| Crystal | Functional | Volume [Å³ per atom] | experimental value |
|---|---|---|---|
| Mo (molybdenum) | DFT-PBE | 15.8 | volume = 15.58 Å³/atom (diffraction) |